| Compound | Space group | Theory | Result | experimental value |
|---|---|---|---|---|
| monoclinic FeO$_6$Sr$_2$Ta | #14 | G₀W₀@r²SCAN | minimum spin-conserving direct band gap (r2SCAN+G0W0) 3.26 eV; spin splitting of the conduction band edge (r2SCAN+G0W0) 0.00 eV; fundamental gap from single-shot GW on top of r²SCAN 3.24 eV; spin splitting ΔE$_{VBM}$ (G₀W₀/r²SCAN) 0.00 eV | FeO6Sr2Ta (alloy, Pnma): band gap 2.08 eV (nanostructure, diffuse reflectance) |
| hexagonal AlBaSn$_3$ | #187 | r2SCAN | volumetric mass density 5.70 g/cm3; energy above the lowest-energy combination of other phases 112 meV per atom; atomization energy per atom 3.39 eV/atom; N(E$_F$) 0.46 per eV per atom | - |